Ti2CSn MAX phase, B_C, under +1.6% of biaxial strain in the (0001) plane (on the ordered crystal's own axes), 25% B; PBEsol; cell length a 3.190 angstrom; c 13.60 angstrom; average bond length at the dopant site (6 nearest neighbors) 2.181 angstrom; volumetric strain based on volume per atom 0.628 %
monoclinic NiP2; r2SCAN; cell length a 6.461 angstrom; unit-cell parameter b 5.568 angstrom; c 5.591 angstrom; crystal density 4.562 g/cm^3; mean NN distance 2.193 angstrom; β (conventional cell) 119.2 °; vs experiment: a = 6.374, b = 5.616, c = 5.629 Å (single crystal, 100 K, single-crystal X-ray diffraction, on the paper's own axes), density 4.62 g/cm³
FeCu (space group P4/mmm, no. 123), (110) slab, 7.0 Å film; EAM (force field); γ_surf 1.53 J/m2
TiCoGe (space group P-62m, no. 189); AM05; magnetic moment per atom 0.00 μ_B/atom
ZnHfO3 (space group R3c, no. 161), (11-20) slab, 10.6 Å film; PBEsol; mean NN distance 1.961 angstrom; film thickness t from the outermost nuclear positions 9.964 angstrom; minimum atomic pair distance r_min 1.824 angstrom
monoclinic ZrO2 (space group P21/c, no. 14), (010) slab, 7.9 Å film; PBE; γ_surf 2.19 J/m2; vs experiment: ZrO2 (monoclinic, P21/c): mean surface energy 3.4 J/m² (surface enthalpy, anhydrous surface, averaged over facets, calorimetry on nanoparticles)
InSc2GaAl2N6 (space group Cm, no. 8); PBE; directionally averaged hole effective mass (harmonic mean) 2.027 m_e; ΔE_mix vs. Cm InGa3Al2N6 and Cm InSc3Al2N6 21.09 meV/atom
GaAlNP (space group P3m1, no. 156); PBEsol; B_0 118 GPa
nitratine (NaNO3) (space group R-3c, no. 167), Li_Na, 1 in 8; r2SCAN; ΔE_sub -0.03 eV
HfMoC (space group P31m, no. 157), N_C (site 1 of 2), 1 in 9; vdW-DF; electronic DOS in a window of about ±0.4 eV centered on the Fermi energy 0.488 states/eV per atom
Ti4Ru5Ni (space group P4/mmm, no. 123), Fe_Ru (next to 4 Ni, 6 Ru and 4 Ti), 5% Fe; PBEsol; electronic DOS in a window of about ±0.4 eV centered on the Fermi energy 0.723 states/eV per atom; near-E_F spin polarization -18.54 %; total magnetization of the cell 7.257 μB; highest spin magnetic moment among all atomic sites 2.377 μB
MgS (space group P63mc, no. 186), (10-10) slab, 7.0 Å film; r2SCAN+rVV10; ionization energy 6.92 eV